## Ag2Al (Cm)
BEEF-vdW results
density of electronic states g(E) within roughly 0.2 eV on either side of the Fermi level: 0.305 states/eV per atom

## MnFe3Al6 (Amm2)
r²SCAN results
remark: doubtful
magnetic moment per atom: 0.4 μB/atom

## NbW2RuN4 (P3m1)
PBEsol results
calculated E_gap: 0.0 eV

## W5Ti3 (P-4m2)
EAM (force field) results
C44: 84.91 GPa
Voigt-Reuss-Hill Poisson ratio ν_VRH: 0.296
aggregate compressional wave velocity VP: 5.378 km s⁻¹
transverse acoustic velocity vT in polycrystalline form: 2.893 km s⁻¹
elastic Debye temperature θD: 375.1 K

## SrLaAgSe3 (Cmcm)
r²SCAN results
electron effective mass: 0.93 m₀

## ordered Cs1.5Rb0.5NiO2 (Amm2)
BEEF-vdW results
heat of formation: -1.2 eV/atom

## Mg2ScWSO5 (P1)
r²SCAN results
heat of formation: -2.5 eV/atom

## ordered Ba0.5Sr0.5Mg2 (F-43m)
PET-OMAD-S (machine-learned potential) results
bulk elastic modulus: 22 GPa

## Mg2AsN3 (Cmc21)
HSE06 results
calculated E_gap: 4.1 eV

## KNaCdSe2 (I-4m2)
HSE06 results
electron effective mass: 0.20 m₀

## YInSi2O7 (C2)
PBEsol results
electron effective mass: 0.46 m₀

## L12 CoPt3, +3% biaxial strain parallel to (001), zero out-of-plane strain
HSE06 results
softest optical mode frequency at q = 0 (negative if unstable): 93.73 cm⁻¹

## CdHgBe2Te4 (P3m1)
r²SCAN results
remark: without LO-TO splitting
maximum zone-center phonon frequency (no LO-TO splitting): 479 cm⁻¹

## Ba2Zn2AsSbF2 (P4mm)
PBEsol results
C44: 22.97 GPa
Voigt-Reuss-Hill Poisson ratio ν_VRH: 0.300
aggregate compressional wave velocity VP: 3.691 km s⁻¹
transverse acoustic velocity vT in polycrystalline form: 1.972 km s⁻¹
elastic Debye temperature θD: 234.1 K

## TaTiN (P-3m1)
r²SCAN results
(ρλ)_c: 17.35 10⁻¹⁶ Ω m²

## Ba2Sc2O5 (P4/mmm), under 9 GPa
r²SCAN results
softest optical mode frequency at q = 0 (negative if unstable): 97.61 cm⁻¹

## Ba2AlTaO6 (Fm-3m)
DD-r2SCANH results
calculated minimum direct band gap: 6.098 eV

## Sc4GaAs5 (Imm2)
OFR2 results
hole effective mass (harmonic mean over directions): 1.188 m₀

## ScAg3As2O8 (C2/m)
SevenNet-0 (machine-learned potential) results
softest optical mode frequency at q = 0 (negative if unstable): 18.78 cm⁻¹

## W4Nb3Mo (Cm)
r²SCAN results
volume: 17 Å³ per atom

## 2H-SiC (P63mc)
PET-OMAD-S (machine-learned potential) results
remark: without LO-TO splitting
maximum zone-center phonon frequency (no LO-TO splitting): 841 cm⁻¹
observed: SiC (3C (zinc blende), F-43m): highest zone-centre phonon = 797.5 cm⁻¹ (292 K, FTIR reflectance)

## Nb3MoS5Se3 (P3m1)
HSE06+D3(BJ) results
density of electronic states g(E) within roughly 0.4 eV on either side of the Fermi level: 0.454 states/eV per atom

## alpha-Sn (Fd-3m), +1% biaxial strain in the (111) plane
mBEEF results
density of electronic states g(E) within roughly 0.2 eV on either side of the Fermi level: 0.053 states/eV per atom
strain energy: 1.468 meV atom⁻¹
average of the two in-plane principal stresses (tension taken as positive): 0.815 GPa

## VAs4 (C2/c)
PBEsol results
mean distance d_avg of the 4 nearest atoms from the As site: 2.469 Å

## Cu2CaSnSe3S (Cm)
r²SCAN results
density: 4.645 g/cm³
average nearest-neighbor distance ⟨dNN⟩: 2.431 Å
unit-cell edge length a: 8.700 Å
cell length b: 8.484 Å
lattice parameter c: 6.869 Å
conventional unit-cell parameter β: 128.5 deg

## hexagonal BaBr2 (P-62m), +1.5% axial strain in the [1-100] direction
r²SCAN results
strain energy: 0.735 meV atom⁻¹
σ_uniaxial (tensile > 0): 0.459 GPa

## CuAu-ordered CuInS2 (P-4m2)
r²SCAN results
electron effective mass: 0.08 m₀
observed: CuInS2 (I-42d): electron mass = 0.16 m_e

## ScAl2N3 (Imm2)
PBEsol results
heat of formation: -1.5 eV/atom

## ordered Ta0.5Nb0.5As0.5P0.5 (Pmm2)
HSE06 results
volume: 16 Å³ per atom

## KBe2BO3F2 (R32)
HSE06 results
calculated minimum direct band gap: 7.871 eV
observed: optical gap = 8.43 eV (UV absorption edge)

## ordered HgS0.75Te0.125Se0.125 (Pm)
r²SCAN results
heat of formation: -0.2 eV/atom

## NaZnSeH (R-3m), -0.75% (11-20) biaxial strain
rev-vdW-DF2 results
volume: 19 Å³ per atom